DFT results

Hg3ZnTe4 (P-43m)
functional: HSE06 hybrid DFT
theoretical band gap: 0.43 eV

ZnCdMgSe2S (P1)
functional: SevenNet-l3i5 (machine-learned potential)
transverse speed of sound in a polycrystal: 1.969 km/s
elastic Debye temperature: 223.9 K

Sn2As2Te5 (Cm), using the Sn2Sb2Te5 cell parameters
functional: DFT (PBEsol)
remark: without LO-TO splitting
highest zone-center phonon frequency: 161 cm⁻¹

BaFeAsO6 (P312)
functional: DFT (PBEsol)
remark: not the ground state; without LO-TO splitting
highest zone-center phonon frequency: 694 cm⁻¹

palmierite-type strontium orthovanadate, biaxially strained by -1.5% in the (10-10) plane
functional: optB88-vdW
theoretical band gap: 3.69 eV
experiment: unstrained Sr3V2O8 (R-3m): band gap 3.45 eV (powder, 295 K, UV-visible diffuse reflectance)

Pb2Mg4BaSi (P4/mmm)
functional: PET-MAD-S 1.6 (machine-learned potential)
elastic constant C44: 29.44 GPa
Poisson's ratio (Hill average): 0.202
longitudinal speed of sound in a polycrystal: 3.937 km/s
transverse speed of sound in a polycrystal: 2.405 km/s
elastic Debye temperature: 263.1 K

NiCaPN (P4/nmm)
functional: DFT (PBEsol)
formation energy: -1.07 eV per atom

NaTe (P-1)
functional: r2SCAN meta-GGA
remark: without LO-TO splitting
highest zone-center phonon frequency: 173 cm⁻¹

GeSi3 (P3m1), at 8 gigapascals
functional: DFT (PBEsol)
volume: 19.1 Å³ per atom

stannic iodide (SnI4) (P-43m)
functional: r2SCAN+D3(BJ)
theoretical smallest direct gap: 1.313 eV
experiment: SnI4 (Pa-3): optical gap 2.6 eV (film, UV-vis absorption)

Mn4ZrTa (F-43m), using the HfZrMn4 cell parameters
functional: r2SCAN meta-GGA
density of states within about 0.2 eV of the Fermi level: 0.597 states/eV per atom
spin polarisation near the Fermi level: 49.59 %
largest spin moment on one atom: 1.980 μB

GeS2 (P3121), +1.5% biaxial strain in the (0001) plane, other dimensions held
functional: optB88-vdW
remark: without LO-TO splitting
highest zone-center phonon frequency: 369 cm⁻¹

InCuMg (F-43m)
functional: r2SCAN meta-GGA
remark: without LO-TO splitting
highest zone-center phonon frequency: 224 cm⁻¹

gallium(I) chloride (GaCl) (Cmcm)
functional: HSE06+D3(BJ)
remark: doubtful: it relaxed to a cell whose proportions differ from the given one's by over 8%
theoretical band gap: 1.37 eV

Al3CuSc2 (R-3m)
functional: DFT (PBEsol)
resistivity at 300 K: 17.6 μΩ cm

Ge4S2SeTe (Cm)
functional: DFT-LDA
remark: doubtful: the gap is so narrow that the bands may be inverted
mean electron effective mass: 0.13 electron masses